Computed values

| crystal | symmetry | case | theory | remark | result | observed |
|---|---|---|---|---|---|---|
| monoclinic Co2Ni2GeSi3 | Pm, #6 | +1.6% (001) biaxial strain | PBE | - | electronic DOS in a window of about ±0.2 eV centered on the Fermi energy 0.383 states/eV per atom; elastic strain energy 5.386 meV atom⁻¹; average in-plane normal stress (+ tensile, − compressive) 4.364 GPa | - |
| MgCaZnO3 | P3m1 | - | r2SCAN | - | calculated energy band gap 2.32 eV | - |
| BaPbW2O8 | I-4 | - | HSE06@PBE | - | calculated energy band gap 5.01 eV | - |
| beta-InGaO3 | - | -3% (001) biaxial strain | PBEsol | - | volume per atom 11.9 Å³ per atom | unstrained InGaO3 (P63/mmc): volume 11.42 Å³/atom (diffraction) |
| rhombohedral MgGeN2 | R-3m, #166 | - | PBEsol | doubtful | formation energy -0.48 eV atom⁻¹ | - |
| SnSi3C2Ge2 | Cm | - | GFN1-xTB (tight binding) | - | volume per atom 16.9 Å³ per atom | - |
| rocksalt AgF | - | - | PET-OMAD-S (machine-learned potential) | - | elastic stiffness coefficient c11 90.81 GPa; elastic stiffness coefficient c12 64.61 GPa; elastic stiffness coefficient c44 -4.92 GPa | - |
| tetragonal praseodymium chromium carbide PrCrC2 | P4_1, #76 | - | PBE | - | formation energy -0.03 eV atom⁻¹ | - |